Simulation summary

Within r²SCAN+rVV10, Sn2Pt2S6TeSe in Cm is found to have an E_f of -0.5 eV atom⁻¹.

Within DFT-r2SCAN, NbRh5 in Cmmm (-1.2% biaxial strain in the (001) plane) is found to have a length of lattice vector a of 3.803 Å, a unit cell dimension b of 11.37 Å, a c lattice constant of 3.907 Å, a crystallographic density D_x of 11.95 g/cc, a nearest-neighbor distance averaged over all atoms of 2.662 Å and a min. Nb–1NN distance of 2.654 Å.

Fe1 Pt2 V1 in P4/mmm, No. 123 was studied in DFT-r2SCAN (remark: doubtful), where its total magnetic moment per atom equals 0.2 μB per atom.

Within DFT-PBEsol, C1 N1 Na1 O1 in R3m, No. 160 is found to have a theoretical direct band gap of 4.563 eV.

In3AlSb3As in Pmm2 was studied in DFT-HSE06, where its theoretical direct band gap equals 0.532 eV, its harmonic mean of the directional hole effective masses equals 0.086 m0, its Hill shear modulus equals 26.85 GPa, its Young's modulus (Voigt–Reuss–Hill average) equals 68.36 GPa, its ν (Hill average) equals 0.273 and its H_V (empirical estimate) equals 4.055 GPa.

Within r²SCAN+D3(BJ), Hf1 S4 Se2 V2 in P-3m1, No. 164 is found to have an atomic volume of 20 Å³ per atom.

Cd6 Se1 Te5 in P31m, No. 157 was studied in DFT-r2SCAN, where its crystallographic density D_x equals 5.641 g/cc, its nearest-neighbor distance averaged over all atoms equals 2.765 Å, its length of lattice vector a equals 7.936 Å, its c lattice constant equals 7.511 Å, its mean bond length at the Se site for 4-fold coordination equals 2.677 Å and its mean bond length at the Te site for 4-fold coordination equals 2.837 Å.

La3 O1 Sn1 in Pm-3m, No. 221 (+1.6% biaxial strain in the (001) plane) was studied in DFT-HSE06, where its electronic density of states near the Fermi level (within about 0.2 eV) equals 0.787 states/eV per atom, its energy relative to the unstrained structure equals 5.246 meV atom⁻¹ and its average in-plane stress (tensile positive) equals 2.043 GPa.

Within rVV10, As1 F6 O2 Pt1 in Cmmm, No. 65 is found to have an atomic volume of 13 Å³ per atom.

Ge3 O4 in P2_1/c, No. 14 (+0.75% uniaxial strain along [001]) was studied in r²SCAN+rVV10, where its theoretical electronic band gap equals 2.7 eV.

Within rVV10, Hf4N4At3Br in Fmm2 (remark: doubtful) is found to have a harmonic mean of the directional hole effective masses of 0.444 m0.

As1 Ga5 N2 P2 in R3m, No. 160 was studied in AM05, where its electronic density of states near the Fermi level (within about 0.2 eV) equals 0.056 states/eV per atom.

Cd1 K2 Te2 in Ibam, No. 72 was studied in r²SCAN+SOC, where its E_f equals -1.0 eV atom⁻¹.

Within HISS, Ir4P4Te3S in R3 is found to have a wavenumber of the lowest-lying optical phonon at the Brillouin zone centre (negative if imaginary) of 114.3 1/cm.

Within PET-MAD-S 1.6+D3(BJ) (machine-learned potential), Ge1 Pb1 S6 Se2 Zr2 in Cm, No. 8 (remark: without LO-TO splitting) is found to have a highest Γ-point phonon frequency of 525 1/cm.

Within PET-OMAD-S (machine-learned potential), Sn3Ge7 in R3m is found to have a compression modulus of 52 GPa.

Within MACE-MPA-0 (machine-learned potential), C1 Nb2 Si2 Sr1 in P4/mmm, No. 123 (remark: without LO-TO splitting) is found to have a highest Γ-point phonon frequency of 341 1/cm.

Within DFT-PBEsol, Cu1 P1 Zn1 in P-62m, No. 189 is found to have a wavenumber of the lowest-lying optical phonon at the Brillouin zone centre (negative if imaginary) of 38.72 1/cm.

Within HSE12, C49 hafnium disilicide in Cmcm, No. 63 (at 16 GPa) is found to have an atomic volume of 15 Å³ per atom. Measurements on HfSi2 (Cmcm) at ambient pressure find a volume of 16.23 Å³/atom (diffraction).

Within HSE06+D3, 4H-tin(IV) sulfide (+2.25% shear strain between [1-100] and [11-20]) is found to have a wavenumber of the lowest-lying optical phonon at the Brillouin zone centre (negative if imaginary) of 19.05 1/cm.

Nb5Ag in Cmmm (+3% uniaxial strain along [100]) was studied in vdW-DF, where its atomic volume equals 19 Å³ per atom.

Within evGW@r²SCAN, AgHg2GaSe3S in Cm is found to have a theoretical direct band gap of 0.484 eV.

CdSi in Cmcm was studied in DFT-r2SCAN, where its electronic density of states near the Fermi level (within about 0.4 eV) equals 0.306 states/eV per atom.

As3 Ga5 Se3 in Pmm2, No. 25 was studied in PET-OMAD-S (machine-learned potential), where its Hill shear modulus equals 26.22 GPa, its Young's modulus (Voigt–Reuss–Hill average) equals 65.66 GPa, its ν (Hill average) equals 0.252, its v_L (polycrystal) equals 3.919 km s⁻¹, its transverse acoustic velocity v_T in polycrystalline form equals 2.256 km s⁻¹ and its elastic-constant Debye temperature T_D equals 259.5 K.

Within DFT-r2SCAN, Al1 As2 B1 in R3m, No. 160 (at 5 GPa) is found to have a length of lattice vector a of 3.628 Å, a c lattice constant of 36.51 Å, a crystallographic density D_x of 4.492 g/cc, a nearest-neighbor distance averaged over all atoms of 2.169 Å, a min. Al–1NN distance of 2.320 Å and a first-shell Al bond distance (max.) of 2.422 Å.

Within DFT (LDA), Mn2YBiO6 in R3 is found to have a highest spin moment of any atom of 3.751 μB.

cassiterite (stannic oxide) (-3.6% biaxial strain in the (100) plane) was studied in r²SCAN-L, where its atomic volume equals 12 Å³ per atom. When unstrained SnO2 (P42/mnm) is measured, the volume is 11.97 Å³/atom (diffraction).

Within AM05, CdPbTeO6 in P312 (remark: doubtful: it includes the strain energy of another functional's geometry) is found to have an E_f of -0.9 eV atom⁻¹.

Ba2CuAuO4 in P4/mmm was studied in DFT-PBEsol (remark: doubtful), where its total magnetic moment per atom equals 0.1 μB per atom.

B2 Ge1 Sn1 Zr4 in P-6m2, No. 187 was studied in DFT-r2SCAN, where its E_f equals -0.7 eV atom⁻¹.

Within SevenNet-l3i5 (machine-learned potential), Al1 Ba1 Sc1 in P4/nmm, No. 129 (remark: doubtful: it relaxed to a cell whose proportions differ from the given one's by over 8%; without LO-TO splitting) is found to have a highest Γ-point phonon frequency of 217 1/cm.

F1 Li1 O3 Se1 in C2/m, No. 12 was studied in SevenNet-l3i5+D3(BJ) (machine-learned potential), where its atomic volume equals 14 Å³ per atom.